Computed values

crystal; space group; case; theory; remark; result; measured
Ca3TiCAs2; P-6m2; -; r2SCAN meta-GGA; not the ground state; net magnetization 0.18 μB per atom; -
ilmenite-type ZnSiO₃; #148; -; DFT (PBE); -; bulk modulus 181 GPa; bulk modulus 216 GPa (powder, static compression to 12 GPa)
tetragonal PbTiO₃; -; uniaxial strain ε = -1.6% along [001]; DFT (PBE); -; average strain perpendicular to the loading direction 0.304 %; -
Fe₅NiO₈; #166; under biaxial strain of +0.5% in the (0001) plane; PET-OMat-S (machine-learned potential); not the ground state; "strain energy 0.461 meV atom⁻¹; average in-plane stress (tensile positive) 1.338 GPa"; -
TaNb4N5; C2/m; -; r2SCAN meta-GGA; -; "lattice constant a 10.41 Å; cell length b 3.066 Å; lattice parameter c 7.763 Å; crystal density 9.542 g cm⁻³; average nearest-neighbor distance ⟨dNN⟩ 2.165 Å; angle β between the conventional lattice vectors a and c 119.0 degrees"; -
ZrTi₂NbO₈; #2; -; DFT (PBE); -; formation energy per atom -3.00 eV/atom; -
Ga3B3N4As2; P3m1; -; rev-vdW-DF2; -; "crystal density 4.947 g cm⁻³; average nearest-neighbor distance ⟨dNN⟩ 1.924 Å; lattice constant a 2.777 Å; lattice parameter c 22.49 Å; average first-shell bond length around the As site 2.841 Å"; -
Al₂B₂N₃P; #25; -; DFT-LDA; doubtful: it includes the strain energy of another functional's geometry; formation energy per atom -0.63 eV/atom; -